Simulation summary

Crystal, Space group, Case, Functional, Theoretical band gap [eV], experimental value
rhombohedral Pb4MgS5, R-3m, -, DFT-r2SCAN, 0.59, -
HgBe3Te4, Amm2, -, DFT-HSE06, 1.40, -
tetragonal Mo2CuAl, P4/mmm, -, SOGGA11, 0.00, -
cubic Ba2CdSeO6, Fm-3m, -, MN12-SX, 2.06, -
Ti2VC, P63/mmc, -, DFT-PBEsol, 0.00, -
tetragonal GaB2N2P, I-4m2, (110) plane strained biaxially by -1.5%, DD-r2SCANH, 1.89, -
orthorhombic V6Mo3Al2Zn, Immm, -, DFT-r2SCAN, 0.00, -
AlNbO4, P2/c, -1% biaxial strain in the (100) plane, DFT-HSE06, 4.82, -
CdZn3Se4, Amm2, -, DFT-HSE06, 2.14, "CdZn3Se4 (alloy, F-43m): band gap 2.46 eV (film, 15 K, photoluminescence)"
GaB3P2Sb2, Cmm2, -, LAK, 0.00, -
tetragonal Pb2CaAsBr2Cl, P4/mmm, -, OFR2, 0.00, -
trigonal Sn2Bi2Te5, P-3m1, -, rVV10, 0.36, -